First-principles data

We ran HSE03 on cassiterite (stannic oxide) and found that its calculated energy gap is 2.50 eV. Experimentally, it has a band gap of 3.5 eV (rutile).
We ran PBEsol on zirconium germanate (ZrGeO4) (Cmmm, #65) (+1% [100] uniaxial strain) and found that its calculated energy gap is 1.32 eV.
When CoCr4MgO8 (F-43m, #216) is calculated with HSE06 (remark: not the ground state), the calculated energy gap is 4.17 eV.
We ran PBEsol on PbSiP2 (P3m1) (on the lattice of PbSiAs2) and found that its calculated energy gap is 0.00 eV.
We ran PBE on AlN3Sc2 (I4/mmm, #139) and found that its calculated energy gap is 0.29 eV.
When AgLa4LiO8 (Cmmm, #65) is calculated with r2SCAN, the calculated energy gap is 1.41 eV.
When CaAl2Si2-type As2BaMg2 is calculated with HSE06@PBE, the calculated energy gap is 1.70 eV.
When AlCo2Ru (Fm-3m, #225) is calculated with r2SCAN, the calculated energy gap is 0.00 eV.
When Ag2F5Li3 (I4/mmm, #139) is calculated with LDA, the calculated energy gap is 0.00 eV.
We ran PBE0@PBE on ordered Sn0.5Si0.5O2 (P2_1, #4) and found that its calculated energy gap is 4.97 eV.
We ran GW (G0W0 from LDA) on tetragonal lead titanium oxide (P4mm, #99) (-1.6% [110] uniaxial strain) and found that its calculated energy gap is 3.26 eV.
We ran GW (G0W0 from PBEsol) on ordered MoSe1.5Te0.5 (P3m1, #156) and found that its calculated energy gap is 1.06 eV. Measurements on MoSe1.5Te0.5 (alloy, P63/mmc) find an optical gap of 1.42 eV (1 layer, photoluminescence peak).